[r²SCAN] AlGe2Mn2 [P4/mmm]: volume = 15 Å³ per atom
[r2SCAN+rVV10] CrP4Sn3 [R-3m]: volume = 20 Å³ per atom
[r2SCAN+rVV10] BiO2Sc [P6_3/mmc]: volume = 16 Å³ per atom
[HSE06+D3] ordered Hg0.5Cd0.5Se [I-42d]: volume = 28 Å³ per atom
[r²SCAN] NiV5 [Cmcm]: volume = 13 Å³ per atom
[r2SCAN+U] GaMoO4 [P21/c]: volume = 11 Å³ per atom
[r²SCAN] barium carbonate (BaCO3) [R-3c]: volume = 17 Å³ per atom [expt.: BaCO3 (Pnma): volume 15.19 Å³/atom (diffraction)]
[r²SCAN] B2Ru3Ti [Pnma]: volume = 11 Å³ per atom